Simulation summary

Compound; Symmetry; Case; Theory; Remark; Result; experimental value
lithium tetrathioantimonate (Li3SbS4); P-43m; (001) biaxial strain, ε = +0.5%; GGA-PBEsol; -; "strain energy per atom 0.119 meV atom⁻¹; mean in-plane stress σ∥ (positive = tensile) 0.178 GPa"; -
TeSe3O8; Ama2; uniaxially strained by -1% along [010]; SCAN+rVV10; -; average volume per atom 14.6 A^3/atom; -
In4Al2AsPSb4; C2; P = 3 GPa; MN12-SX; -; calculated minimum direct energy gap 0.612 eV; -
Mg2GeO4; Fd-3m; +2% biaxial strain in the (001) plane, other dimensions held; HSE06 hybrid DFT; -; calculated band gap 4.91 eV; Mg2GeO4 (spinel, Fd-3m): optical gap = 5.1 eV (film, spectroscopic ellipsometry)
MgSn2; C2/c; -; HSE06 hybrid DFT; doubtful: it includes the strain energy of another functional's geometry; ΔEf 0.00 eV/atom; -
CaCuF6; R-3; (0001) biaxial strain, ε = +1.6%; r2SCAN meta-GGA; without LO-TO splitting; highest optical phonon frequency at Γ 568 cm⁻¹; -
TiVP; Pmmn; -; HSE06 hybrid DFT; -; N(E) within ~0.2 eV of EF 0.421 states/eV per atom; -
La3AuCu2; P4/mmm; lattice fixed to that of La3AuZn2; r2SCAN meta-GGA; -; "mean nearest-neighbour distance 3.245 Å; mean distance d_avg of the 14 nearest atoms from the Cu site 3.458 Å"; -
Tl2H2I3Br; Fmm2; -; HSE06 hybrid DFT; -; calculated band gap 2.62 eV; -
Ti3Mo2Pt; P4/mmm; P = 6 GPa; r2SCAN meta-GGA; -; ΔV/V0 -2.911 %; -
HfPdAgAl; F-43m; -; GGA-PBEsol; -; "elastic stiffness coefficient c44 54.62 GPa; orientationally averaged unscreened plasma frequency 4.271 eV; ρ0λ averaged over transport directions 15.33 10⁻¹⁶ Ω m²; polycrystalline Poisson's ratio ν (Hill average) 0.416"; -
In3NPSb; P1; -; HSE06 hybrid DFT; -; calculated band gap 0.00 eV; -
WNi; P4/mmm; -; OFR2; -; "N(E) within ~0.2 eV of EF 0.873 states/eV per atom; Fermi velocity averaged over the Fermi surface 4.113 10⁵ m/s"; -
CaInAsO; P63mc; -; r2SCAN+D3(BJ)-ATM; -; ΔEf -1.65 eV/atom; -
CaZnPb; P63mc; P = 0.5 GPa; r2SCAN meta-GGA; without LO-TO splitting; highest optical phonon frequency at Γ 213 cm⁻¹; -
NiPdGaAl; F-43m; -; HSE06 hybrid DFT; -; calculated band gap 0.00 eV; -
CdIn4Sb4Se; R3m; -; HSE06 hybrid DFT; -; ΔEf -0.32 eV/atom; -
TiNbSiC; P-6m2; lattice fixed to that of TiNbGaC; GGA-PBEsol; -; N(E) within ~0.2 eV of EF 0.479 states/eV per atom; -
HgZnS2; I-42d; P = 4.5 GPa; GGA-PBEsol; -; average volume per atom 20.8 A^3/atom; -
HfIrCu4; F-43m; -; r2SCAN meta-GGA; -; "N(E) within ~0.2 eV of EF 0.729 states/eV per atom; orientationally averaged unscreened plasma frequency 3.552 eV; ρ0λ averaged over transport directions 11.31 10⁻¹⁶ Ω m²"; -
LaYV2O8; I-4m2; -; r2SCAN-L; -; energy of mixing ΔE_mix (reference states: LaVO4 and YVO4, both in space group I41/amd) 16.47 meV atom⁻¹; -
Ba2ZnCuP2; P-6m2; -; HISS; -; average volume per atom 24.0 A^3/atom; -
NaGeSb; R3m; -; GGA-PBEsol; -; average volume per atom 27.5 A^3/atom; -
cubic zirconium trialuminide; -; -; GGA-PBEsol; -; lowest zone-centre optic mode frequency (negative when imaginary) 214.5 cm⁻¹; -
Zn3In2O6; R3m; +3% equibiaxial strain in (0001), other strain components zero; DFT-LDA; -; calculated band gap 0.49 eV; unstrained Zn3In2O6 (lamellar, wurtzite-type ZnO slabs interspersed with InO3 lamella, R-3m): band gap = 2.6 eV
KYS2; P63/mmc; -; PET-OMat-S (machine-learned potential); -; average volume per atom 26.2 A^3/atom; KYS2 (R-3m): volume = 25.54 Å³/atom (293 K, diffraction)
full-Heusler HfPd2Sn; -; -; SCAN; -; "N(E) within ~0.2 eV of EF 0.374 states/eV per atom; Fermi velocity averaged over the Fermi surface 5.669 10⁵ m/s"; -
MnFeB2; Amm2; -; r2SCAN meta-GGA; -; average volume per atom 8.3 A^3/atom; -
PbGe3Si; Imm2; -; GGA-PBEsol; -; calculated band gap 0.00 eV; -
MgPd2Ga; Fm-3m; -; r2SCAN meta-GGA; -; "elastic stiffness coefficient c44 71.55 GPa; polycrystalline Poisson's ratio ν (Hill average) 0.390"; -
RbK2P; Fm-3m; -; GGA-PBEsol; -; conduction-band effective mass 0.15 mₑ; -
ZrIr2Ga; I4/mmm; on the lattice of TiIr2Ga; GGA-PBEsol; -; "basal-plane ρλ 59.80 10⁻¹⁶ Ω m²; ρλ along the c-axis 5.317 10⁻¹⁶ Ω m²"; -